DFT results

In the lab, InLiS2 (Pna21) shows a volume of 22.43 Å³/atom (diffraction). We ran r²SCAN+SOC on InLiS₂ [P-4m2, no. 115] and found that its average volume per atom is 22.7 Å³ per atom.
When BaHfPb2O6 [P4mm] is calculated with SevenNet-l3i5 (machine-learned potential) (remark: doubtful: it relaxed to a cell whose proportions differ from the given one's by over 8%), the average volume per atom is 16.3 Å³ per atom.